Computed values

crystal & symmetry & functional & remark & result & observed \\
\hline
monoclinic La2NiCoO6 & P2_1/c, no. 14 & r²SCAN+U & - & shear modulus G 71.6 GPa; Young's modulus E 188 GPa; Poisson ratio (ν) 0.31; volumetric mass density 7.11 g cm⁻³; incompressibility K 165 GPa; elastic anisotropy index Aᵁ 0.16 & - \\
trigonal Nb3Mn8Ga & P3m1, no. 156 & r²SCAN & - & shear modulus G 81.4 GPa; Young's modulus E 187 GPa; Poisson ratio (ν) 0.15; volumetric mass density 7.62 g cm⁻³; incompressibility K 87.4 GPa; elastic anisotropy index Aᵁ 0.11 & - \\
monoclinic YRuF6 & C2/m, no. 12 & r²SCAN & - & atomic volume 16.7 Å3/atom & - \\
RbK2PtO2 & Pnnm & r²SCAN & - & elastic modulus c11 41.2 GPa; elastic modulus c12 22.5 GPa; elastic modulus c13 19.0 GPa; elastic modulus c22 28.0 GPa; elastic modulus c23 19.4 GPa; elastic modulus c33 52.3 GPa & - \\
tetragonal Ag9Al2Sn & P4/mmm, no. 123 & r²SCAN & - & shear modulus G 26.6 GPa; Young's modulus E 73.2 GPa; Poisson ratio (ν) 0.38; volumetric mass density 9.10 g cm⁻³; incompressibility K 99.3 GPa; elastic anisotropy index Aᵁ 2.0 & - \\
orthorhombic PdSn4 & Ccce, no. 68 & r²SCAN & - & plasma frequency 4.53 eV; square root of the mean-square Fermi velocity 7.84 ×10⁵ m/s; figure of merit ρ0λ 19.8 ×10⁻¹⁶ Ω m²; minimum plasma energy ħω_p 4.25 eV; highest plasma frequency ωp in any direction 4.75 eV; ρλ along the most favorable axis 18.8 ×10⁻¹⁶ Ω m² & - \\
trigonal YCrTaO6 & P-31c, no. 163 & HSE & - & largest sphere-integrated Cr moment magnitude 1.70 μ_B & - \\
triclinic Zr6ZnO & P-1, no. 2 & r²SCAN & - & incompressibility 112 GPa & - \\
orthorhombic HfRhPtCu & Pmmm, no. 47 & r²SCAN & - & atomic volume 15.0 Å3/atom & - \\
NaCl-type tin monosulfide & - & r²SCAN & - & DOS at the Fermi level 0.013 per eV per atom & - \\
orthorhombic LaPdGa & Pnma, no. 62 & r²SCAN & - & real part of the relative permittivity at 633 nm -2.1; imaginary part of the relative permittivity at 633 nm 16 & - \\
orthorhombic Zr3Fe & Immm, no. 71 & r²SCAN & - & atomic volume 20.0 Å3/atom & Zr3Fe (Cmcm): volume 20.09 Å³/atom (diffraction) \\
hexagonal Ta4Cr3 & P6/mmm, no. 191 & r²SCAN & - & R at λ = 450 nm 62 %; R at λ = 550 nm 62 %; R at λ = 633 nm 61 %; R at λ = 650 nm 61 % & - \\
NiPdPt & Cmcm & r²SCAN & - & avg. Bader vol. (Ni) 10.0 Å3; avg. Bader vol. (Pd) 14.6 Å3; avg. Bader vol. (Pt) 17.0 Å3 & - \\
trigonal BiSF & P3m1, no. 156 & r²SCAN+rVV10 & - & enthalpy of formation -1.37 eV/atom & - \\
rhombohedral AcAg(SeO3)2 & R-3, no. 148 & r²SCAN & - & me* (∥ ab) 2.0 mₑ; c-axis electron effective mass 8.3 mₑ & - \\
BaLaFeO4 & I4mm & r²SCAN+U & - & elastic modulus c11 217 GPa; elastic modulus c12 85.5 GPa; elastic modulus c13 79.4 GPa; elastic modulus c33 139 GPa; elastic modulus c44 63.5 GPa; elastic modulus c66 75.9 GPa & - \\
monoclinic Y6P3TeSe2 & C2/m, no. 12 & r²SCAN & - & absorption cross section per unit volume of a small sphere in water from 400 to 700 nm 9.9 μm²/μm³; absorption cross section per unit volume of a small sphere in water from 700 to 1350 nm 20 μm²/μm³ & - \\
Y3Ru2Si3 & Cmcm & r²SCAN & - & electric field gradient (EFG) Vzz at ruthenium nuclei -5.18 ×10²¹ V/m²; quadrupole asymmetry parameter for ruthenium 0.36; modulus of the ruthenium nuclear quadrupole coupling e²Qq/h 57.7 MHz; Ru NQR frequency ν_NQR (highest line) 16.9 MHz & - \\
tetragonal Ba2Ag3AuIn4 & P-4m2, no. 115 & r²SCAN & - & avg. Bader vol. (Ba) 28.4 Å3; avg. Bader vol. (Ag) 26.4 Å3; avg. Bader vol. (Au) 28.9 Å3; avg. Bader vol. (In) 26.0 Å3 & - \\
Sr2AuTe & Cmcm & r²SCAN+rVV10 & - & atomic volume 33.4 Å3/atom & - \\
orthorhombic RuSbAs & Pmn2_1, no. 31 & r²SCAN & - & band gap pressure coefficient 0.6 meV/GPa; calculated volume deformation potential of the band gap aV -0.09 eV; calculated hydrostatic deformation potential of the lowest direct gap (dE/d ln V) -0.80 eV; incompressibility K 140 GPa & - \\
trigonal Ca2PdGa6 & P-3m1, no. 164 & r²SCAN & metallic, and in good metals electrons carry most of the heat & ratio of bulk to shear moduli (K/G) 2.65; speed of longitudinal sound waves 4.24 km/s; transverse sound velocity 2.12 km/s; mean sound velocity vm 2.38 km/s; Debye characteristic temperature 266 K; κ_min 0.66 W/m·K & - \\
monoclinic niobium diantimonide (NbSb2) & C2/m, no. 12 & r²SCAN & - & elastic modulus c44 100 GPa; elastic modulus c55 71.7 GPa; elastic modulus c66 65.3 GPa; elastic modulus c15 5.8 GPa; elastic modulus c25 13.7 GPa; elastic modulus c35 -10.0 GPa & - \\
orthorhombic SrNiZr2N4 & Cmcm, no. 63 & r²SCAN & - & magnetic moment per atom 0.00 μB per atom & - \\
tetragonal RaLaFeO4 & I4mm, no. 107 & r²SCAN+U & - & highest spin moment in any atom-centred sphere 3.78 μ_B & - \\
C12H16O2 & P21/c & r²SCAN+rVV10 & - & avg. Bader vol. (C) 7.7 Å3; avg. Bader vol. (H) 6.4 Å3; avg. Bader vol. (O) 18.0 Å3 & - \\
orthorhombic Mn3Co3Ga2 & Pmmm, no. 47 & r²SCAN & - & unscreened plasma energy of the conduction electrons 4.09 eV; lowest of the three principal unscreened plasma energies 3.81 eV; lowest plasmon energy ħω_pl 17.35 eV; −Re(ε)/Im(ε) at a wavelength of 633 nm 0.09; solar absorptance of an opaque sample 40 %; VLT (10 nm film) 24 % & - \\
tetragonal LiAuIn2Se4 & I-42m, no. 121 & r²SCAN+rVV10 & - & first-neighbor distance r(Li–Se) 2.50 angstrom; first-neighbor distance r(Au–Se) 2.60 angstrom; first-neighbor distance r(In–Se) 2.60 angstrom & - \\
rhombohedral CsRb(BH4)2 & R-3m, no. 166 & r²SCAN & - & Cs 5p PDOS per atom integrated over occupied states 6.0; VBM-referenced center of mass of the occupied Cs 5p partial DOS -5.50 eV; Rb 4p PDOS per atom integrated over occupied states 6.0; VBM-referenced center of mass of the occupied Rb 4p partial DOS -8.10 eV; B 2p PDOS per atom integrated over occupied states 2.9; VBM-referenced center of mass of the occupied B 2p partial DOS -0.37 eV & - \\
YPtAu2 & I-4m2 & r²SCAN & - & average partial charge on yttrium by Bader partitioning 1.82 e; average partial charge on platinum by Bader partitioning -0.72 e; average partial charge on gold by Bader partitioning -0.55 e & - \\
trigonal TiNb3In2C2 & P3m1, no. 156 & r²SCAN & - & enthalpy of formation -0.60 eV/atom & - \\